Calculated properties

## Be2GeSiN4 [I-4]
DFT (r2SCAN) results
elastic constant (C16): -1.5 GPa

## orthorhombic CsBeAsO<sub>4</sub> [Pna2<sub>1</sub>, no. 33]
DFT (r2SCAN) results
elastic constant (C11): 95.7 GPa
elastic constant (C12): 53.1 GPa
elastic constant (C13): 43.9 GPa
elastic constant (C22): 85.3 GPa
elastic constant (C23): 19.0 GPa
elastic constant (C33): 100 GPa

## tetragonal MgTiNi<sub>2</sub>Bi<sub>2</sub> [I-42d, no. 122]
DFT (r2SCAN) results
elastic constant (C11): 177 GPa
elastic constant (C12): 62.4 GPa
elastic constant (C13): 59.8 GPa
elastic constant (C33): 180 GPa
elastic constant (C44): 55.6 GPa
elastic constant (C66): 52.5 GPa

## Al4CO4 [Cmc21]
DFT (r2SCAN) results
elastic constant (C11): 301 GPa
elastic constant (C12): 99.3 GPa
elastic constant (C13): 101 GPa
elastic constant (C22): 180 GPa
elastic constant (C23): 87.3 GPa
elastic constant (C33): 218 GPa

## orthorhombic Sr<sub>2</sub>YCu<sub>2</sub>MnO<sub>7</sub> [Ima2, no. 46]
r2SCAN+U and PBEsol+U results
elastic constant (C11): 197 GPa
elastic constant (C12): 69.0 GPa
elastic constant (C13): 65.5 GPa
elastic constant (C22): 251 GPa
elastic constant (C23): 92.5 GPa
elastic constant (C33): 258 GPa

## tetragonal La<sub>5</sub>InSe<sub>8</sub> [I-4, no. 82]
r2SCAN+rVV10 and r2SCAN results
elastic constant (C16): 6.3 GPa

## Cu4Ge3SiO12 [Pmm2]
r2SCAN+rVV10 and HSE06 results
elastic constant (C11): 351 GPa
elastic constant (C12): 30.3 GPa
elastic constant (C13): 38.4 GPa
elastic constant (C22): 48.3 GPa
elastic constant (C23): 43.5 GPa
elastic constant (C33): 72.1 GPa

## rhombohedral GaTe (gallium telluride) [R3m, no. 160]
r2SCAN+rVV10 and r2SCAN results
elastic constant (C11): 81.8 GPa
elastic constant (C12): 20.7 GPa
elastic constant (C13): 9.6 GPa
elastic constant (C33): 27.6 GPa
elastic constant (C44): 9.6 GPa
elastic constant (C14): 2.6 GPa

## GeTa2O6 [Cc]
DFT (r2SCAN) results
elastic constant (C44): 119 GPa
elastic constant (C55): 56.9 GPa
elastic constant (C66): 63.9 GPa
elastic constant (C15): 13.2 GPa
elastic constant (C25): 9.5 GPa
elastic constant (C35): 18.2 GPa

## rhombohedral Nb<sub>3</sub>Sb(PO<sub>4</sub>)<sub>6</sub> [R3, no. 146]
DFT (r2SCAN) results
elastic constant (C15): -3.0 GPa

## orthorhombic GaAlSe<sub>3</sub> [Cmc2<sub>1</sub>, no. 36]
r2SCAN+rVV10 and r2SCAN results
elastic constant (C11): 116 GPa
elastic constant (C12): 17.9 GPa
elastic constant (C13): 30.3 GPa
elastic constant (C22): 39.7 GPa
elastic constant (C23): 7.1 GPa
elastic constant (C33): 150 GPa

## SrZn2Ti2O7 [Imm2]
DFT (r2SCAN) results
elastic constant (C44): 55.8 GPa
elastic constant (C55): 54.5 GPa
elastic constant (C66): 82.3 GPa

## rhombohedral BiMg<sub>2</sub>GaO<sub>6</sub> [R3, no. 146]
DFT (r2SCAN) results
elastic constant (C11): 293 GPa
elastic constant (C12): 118 GPa
elastic constant (C13): 96.7 GPa
elastic constant (C33): 271 GPa
elastic constant (C44): 83.4 GPa
elastic constant (C14): 7.6 GPa

## monoclinic Pd<sub>2</sub>OF<sub>3</sub> [Pm, no. 6]
PBEsol+U results
elastic constant (C46): -0.3 GPa

## BiTeO4 [Cc]
DFT (r2SCAN) results
elastic constant (C46): -0.4 GPa

## monoclinic GdBiO<sub>3</sub> [Cm, no. 8]
r2SCAN and HSE06 results
elastic constant (C11): 90.8 GPa
elastic constant (C12): 29.6 GPa
elastic constant (C13): 42.4 GPa
elastic constant (C22): 112 GPa
elastic constant (C23): 49.2 GPa
elastic constant (C33): 123 GPa

## tetragonal Zr<sub>2</sub>Pd<sub>2</sub>InBi [I-42d, no. 122]
DFT (r2SCAN) results
elastic constant (C11): 180 GPa
elastic constant (C12): 88.5 GPa
elastic constant (C13): 87.4 GPa
elastic constant (C33): 175 GPa
elastic constant (C44): 58.4 GPa
elastic constant (C66): 57.8 GPa

## orthorhombic MgTa<sub>2</sub>O<sub>6</sub> (magnesium tantalate) [Pmn2<sub>1</sub>, no. 31]
DFT (r2SCAN) results
elastic constant (C44): 93.5 GPa
elastic constant (C55): 76.6 GPa
elastic constant (C66): 70.7 GPa

## rhombohedral MgNiAl<sub>4</sub>O<sub>8</sub> [R3m, no. 160]
r2SCAN+U and HSE06 results
elastic constant (C11): 384 GPa
elastic constant (C12): 128 GPa
elastic constant (C13): 114 GPa
elastic constant (C33): 393 GPa
elastic constant (C44): 91.2 GPa
elastic constant (C14): 34.9 GPa

## orthorhombic K<sub>3</sub>WO(SH)S<sub>3</sub> [Pmn2<sub>1</sub>, no. 31]
r2SCAN+rVV10 and r2SCAN results
elastic constant (C11): 39.7 GPa
elastic constant (C12): 12.6 GPa
elastic constant (C13): 13.4 GPa
elastic constant (C22): 40.2 GPa
elastic constant (C23): 12.5 GPa
elastic constant (C33): 37.5 GPa

## monoclinic Zn<sub>2</sub>MoO<sub>4</sub>(SeO<sub>3</sub>) [P2<sub>1</sub>, no. 4]
DFT (r2SCAN) results
elastic constant (C11): 116 GPa
elastic constant (C12): 35.7 GPa
elastic constant (C13): 46.3 GPa
elastic constant (C22): 52.8 GPa
elastic constant (C23): 32.1 GPa
elastic constant (C33): 66.0 GPa

## Zn2NF [Pna21]
DFT (r2SCAN) results
elastic constant (C44): 24.5 GPa
elastic constant (C55): 26.3 GPa
elastic constant (C66): 16.9 GPa

## hexagonal chromium disilicide
DFT (r2SCAN) results
elastic constant (C11): 453 GPa
elastic constant (C12): 71.6 GPa
elastic constant (C13): 112 GPa
elastic constant (C33): 455 GPa
elastic constant (C44): 169 GPa
lab value: C11 372.2 GPa (single crystal), C12 45.3 GPa (single crystal), C13 82.6 GPa (single crystal), C33 385.2 GPa (single crystal), C44 149.1 GPa (single crystal)

## rhombohedral SrLa<sub>2</sub>ZrO<sub>6</sub> [R3, no. 146]
DFT (r2SCAN) results
elastic constant (C15): 9.4 GPa

## rhombohedral Ca<sub>3</sub>Lu<sub>4</sub>O<sub>9</sub> [R3, no. 146]
DFT (r2SCAN) results
elastic constant (C15): -2.1 GPa

## cubic GaAl<sub>3</sub>N<sub>4</sub> [P-43m, no. 215]
DFT (r2SCAN) results
elastic constant (C11): 302 GPa
elastic constant (C12): 160 GPa
elastic constant (C44): 186 GPa

## monoclinic RbSbB<sub>2</sub>O<sub>6</sub> [Cc, no. 9]
DFT (r2SCAN) results
elastic constant (C46): 30.9 GPa

## cubic MgZn<sub>3</sub>Se<sub>4</sub> [P-43m, no. 215]
DFT (r2SCAN) results
elastic constant (C11): 81.8 GPa
elastic constant (C12): 50.2 GPa
elastic constant (C44): 35.4 GPa

## tetragonal MnFe<sub>2</sub>F<sub>8</sub> [I-42m, no. 121]
r2SCAN+U and HSE06 results
elastic constant (C11): 176 GPa
elastic constant (C12): 112 GPa
elastic constant (C13): 83.1 GPa
elastic constant (C33): 114 GPa
elastic constant (C44): 37.5 GPa
elastic constant (C66): 35.2 GPa

## rhombohedral Mg<sub>3</sub>Ga<sub>2</sub>S<sub>6</sub> [R3, no. 146]
DFT (r2SCAN) results
elastic constant (C15): 0.4 GPa

## orthorhombic CdBeTe<sub>2</sub> [Pmc2<sub>1</sub>, no. 26]
r2SCAN+rVV10 and r2SCAN results
elastic constant (C44): 20.1 GPa
elastic constant (C55): 18.6 GPa
elastic constant (C66): 19.5 GPa

## monoclinic Ba<sub>3</sub>B<sub>6</sub>O<sub>11</sub>F<sub>2</sub> [P2<sub>1</sub>, no. 4]
DFT (r2SCAN) results
elastic constant (C11): 150 GPa
elastic constant (C12): 47.6 GPa
elastic constant (C13): 72.1 GPa
elastic constant (C22): 207 GPa
elastic constant (C23): 78.2 GPa
elastic constant (C33): 112 GPa